DFT results

We ran r²SCAN on TiFePtNi in P4mm and found that its volume is 13.6 Å³ per atom.
We ran GGA-PBEsol on AuGaTeSe in P4mm and found that its volume is 21.7 Å³ per atom.
We ran GGA-PBEsol on TaSi₇C₃Ge₅ in R3m and found that its volume is 17.0 Å³ per atom.
We ran vdW-DF-cx on 1T-PtS₂ and found that its volume is 17.5 Å³ per atom. Measurements on it find a volume of 18.26 Å³/atom (diffraction).
We ran r²SCAN on Ge₅Si₇C₄ in Pm (-1% [001] uniaxial strain) and found that its volume is 15.5 Å³ per atom.
When MgNbVO6 in Cm is calculated with r²SCAN, the volume is 11.7 Å³ per atom.
We ran MACE-MPA-0 (machine-learned potential) on ScAgCr₂O₈ in I4̄m2 (pressure: 4 GPa) and found that its volume is 12.5 Å³ per atom.
When Zn₃Sn₂Se₅ in I4/mmm is calculated with r²SCAN, the volume is 22.3 Å³ per atom.
We ran GAM on MgCdScN in P2/m and found that its volume is 18.9 Å³ per atom.
We ran PET-OMat-S (machine-learned potential) on Nb₅Ag₂ in I4/mmm and found that its volume is 18.2 Å³ per atom.
We ran r2SCAN+D3(BJ) on C₅H₁₀N₁₀O₂ in P1̄ (remark: doubtful: the cell isn't fully relaxed) and found that its volume is 10.1 Å³ per atom. In the lab, it shows a volume of 10.41 Å³/atom (100 K, diffraction).
We ran r²SCAN on RuZn₄Cd₂ in I4/mmm and found that its volume is 16.8 Å³ per atom.
We ran HISS on Ba2CoPtN in P4/mmm (at 6 GPa) and found that its volume is 21.6 Å³ per atom.
When CTe₂ in Pbcn (pressure: 1.5 GPa) is calculated with LDA, the volume is 27.4 Å³ per atom.
We ran CHGNet 0.3.0 (machine-learned potential) on Ag₆AsPO₈ in R3 and found that its volume is 14.6 Å³ per atom.
When rock salt ZnS is calculated with HSE, the volume is 16.4 Å³ per atom. In the lab, ZnS (10-layer polytype, P63mc) shows a volume of 19.76 Å³/atom (diffraction).
When NiO₂ in I4₁/amd is calculated with r2SCAN+rVV10, the volume is 9.7 Å³ per atom.
When LuTaO₄ in Cmc2₁ is calculated with GGA-PBEsol, the volume is 13.0 Å³ per atom. Experimentally, LuTaO4 (P2/c) has a volume of 11.92 Å³/atom (diffraction).
When Zn₂Si₂As₃P in C2 is calculated with N12, the volume is 20.3 Å³ per atom.
We ran r²SCAN on PtNi₃Si₂ in P6̄m2 and found that its volume is 11.9 Å³ per atom.
When PdPt₅B₂ in Immm is calculated with HISS, the volume is 13.3 Å³ per atom.
We ran GGA-PBEsol on Ag₃TlGa₂Se₆ in I4̄ and found that its volume is 25.6 Å³ per atom.
We ran LDA on SrInAs in P-6m2 and found that its volume is 26.7 Å³ per atom.
We ran r2SCAN+D3(BJ) on C₈H₁₆N₂O₈S₂ in P1̄ (pressure: 1.5 GPa) and found that its volume is 8.4 Å³ per atom. As measured, C8H16N2O8S2 (P-1) at ambient pressure has a volume of 9.32 Å³/atom (295 K, diffraction).
We ran HSE06+D3(BJ) on C20H20F6O4PS12 in P-1 and found that its volume is 11.7 Å³ per atom. Measurements on C20H20F6O4PS12 (P-1) find a volume of 12.20 Å³/atom (293 K, diffraction).
We ran GGA-PBEsol on MgMn₂C in R3m and found that its volume is 11.9 Å³ per atom.
When CuAgSn₆ in R3̄ is calculated with r²SCAN, the volume is 24.6 Å³ per atom.
We ran GGA-PBEsol on Cu₂CoS₃ in Pmmn and found that its volume is 17.5 Å³ per atom.
When CaPb2Te3 in C2/m is calculated with PET-MAD-S 1.6 (machine-learned potential), the volume is 34.2 Å³ per atom.
We ran PET-OMat-S (machine-learned potential) on CrRuFeGa in F4̄3m and found that its volume is 12.5 Å³ per atom.
We ran optPBE-vdW on PtPdHgIn in Pmmm and found that its volume is 18.4 Å³ per atom.
When InWN₃ in Pmc2₁ is calculated with PET-MAD-S 1.6 (machine-learned potential), the volume is 12.7 Å³ per atom.